First-principles data

At the DFT-PBE level, hexagonal dilithium peroxide (+1.6% strain applied along the [11-20] axis) shows a computed minimum direct band gap of 2.061 eV. When unstrained LiO (P63/mmc) is measured, the optical gap is 3.0 eV (powder, 295 K, UV/Vis diffuse reflectance).

According to DFT-PBEsol, BaSrTi2O6 in I4mm (+3% uniaxial strain along [100]) has a me* of 0.57 m0.

At the PET-OMat-S (machine-learned potential) level, WMo3 in P4/mmm shows a cell volume per atom of 15.9 A^3/atom.

At the RPBE level, LaNi2BiSi in I4mm (on the lattice of LaNi2SnSi) shows an average DOS within approximately ±0.2 eV of the Fermi level of 0.551 states/eV per atom.

At the DFT-PBE level, hafnium germanate in Cmmm (under biaxial strain of -3% in the (001) plane) shows an E_strained − E_unstrained of 23.59 meV/atom and an average in-plane stress (tensile positive) of -11.48 GPa.

According to DFT-PBEsol, stannic oxide in P213 has a density ρ of 3.893 g/cm³, a mean nearest-neighbour (NN) spacing of 1.929 Å, an a-axis length of 8.011 Å and an average distance from the Sn site to its 4 nearest neighbors of 1.939 Å. As measured, SnO2 (rutile, P42/mnm) has a density of 6.994 g/cm³.

According to DFT-r2SCAN, CoAgSn2 in P-3m1 (remark: doubtful: it includes the strain energy of another functional's geometry) has an E_form of 0.11 eV per atom.

According to MACE-MPA-0 (machine-learned potential), Cu2InAlO4 in P2/m (-2.4% biaxial strain in the (001) plane) has a cell volume per atom of 11.8 A^3/atom.

At the PET-OMat-S (machine-learned potential) level, VNbC2 in P-6m2 (-2% biaxial strain in the (0001) plane) shows a lowest zone-center optical phonon frequency (negative if imaginary) of 187.0 cm^-1.

At the DFT-PBEsol level, rhombohedral lanthanum aluminum oxide in R-3c (under 2 GPa pressure) shows an a-axis length of 5.335 Å, a c lattice constant of 13.00 Å, a density ρ of 6.649 g/cm³ and a mean nearest-neighbour (NN) spacing of 2.010 Å. Experiment gives LaAlO3 (perovskite, R-3c) at ambient pressure a = 3.793 Å (pseudocubic lattice parameter) and a density of 6.532 g/cm³ (from unit-cell volume).

According to PBE+D3(BJ), WVS4 in P-6m2 has a cell volume per atom of 16.9 A^3/atom.

At the MS2 level, HfVSe4 in Cmmm shows an average DOS within approximately ±0.2 eV of the Fermi level of 0.360 states/eV per atom, a spin polarisation near the Fermi level of 67.60 % and a largest local magnetic moment (spin contribution) of 1.528 Bohr magnetons.

At the DFT (LDA) level, CoCuAl2 in P4/mmm (+3% strain applied along the [001] axis) shows an average DOS within approximately ±0.2 eV of the Fermi level of 0.496 states/eV per atom, an average Fermi velocity of 4.380 10⁵ m/s, a largest local magnetic moment (spin contribution) of 0.000 Bohr magnetons, an E_strained − E_unstrained of 2.534 meV/atom and a longitudinal stress in uniaxial tension (+) or compression (−) of 2.594 GPa.

According to DFT (LDA), As2AlB3N6 in P3m1 (under 8 GPa pressure) has an average DOS within approximately ±0.4 eV of the Fermi level of 0.179 states/eV per atom.

At the DFT-PBEsol level, BaHgF2Cl2 in R-3m shows a cell volume per atom of 25.0 A^3/atom.

According to DFT-r2SCAN, Na2CO3 in C2/m (-0.75% biaxial strain in the (001) plane) has an E_strained − E_unstrained of 0.512 meV/atom and an average in-plane stress (tensile positive) of -0.986 GPa.

At the rev-vdW-DF2 level, AlB3N3P in Imm2 shows an a-axis length of 5.706 Å, a length of lattice vector b of 6.450 Å, a c lattice constant of 4.972 Å, a density ρ of 2.403 g/cm³ and a mean nearest-neighbour (NN) spacing of 1.553 Å.

According to GFN1-xTB (tight binding), boron nitride in F-43m (+3% strain applied along the [111] axis) (remark: without LO-TO splitting) has a highest phonon wavenumber at q = 0 (without LO–TO splitting) of 1003 cm^-1. As measured, unstrained BN (zinc blende (cubic), F-43m) has a highest zone-centre phonon of 1056 cm⁻¹ (Raman scattering).

At the DFT-PBEsol level, WSiC2 in P-4m2 shows an a-axis length of 3.134 Å, a c lattice constant of 4.768 Å, a density ρ of 8.364 g/cm³ and a mean nearest-neighbour (NN) spacing of 1.940 Å.

At the DFT (LDA) level, BiSbTe3 in R3m shows a cell volume per atom of 32.3 A^3/atom.

According to GFN1-xTB (tight binding), Mo3SnS8 in P-6m2 (remark: doubtful: it relaxed to a cell whose proportions differ from the given one's by over 8%; without LO-TO splitting) has a highest phonon wavenumber at q = 0 (without LO–TO splitting) of 401 cm^-1.

At the rev-vdW-DF2 level, HfIr3Rh3As4 in Amm2 (under biaxial strain of -2% in the (100) plane) shows a cell volume per atom of 15.6 A^3/atom.

According to MACE-MPA-0 (machine-learned potential), InGaO3 in R3c (remark: without LO-TO splitting) has a highest phonon wavenumber at q = 0 (without LO–TO splitting) of 605 cm^-1.

At the MACE-MPA-0 (machine-learned potential) level, Cd2AsF in R3m (at 2 GPa) (remark: doubtful: it relaxed to a cell whose proportions differ from the given one's by over 8%) shows a cell volume per atom of 21.3 A^3/atom.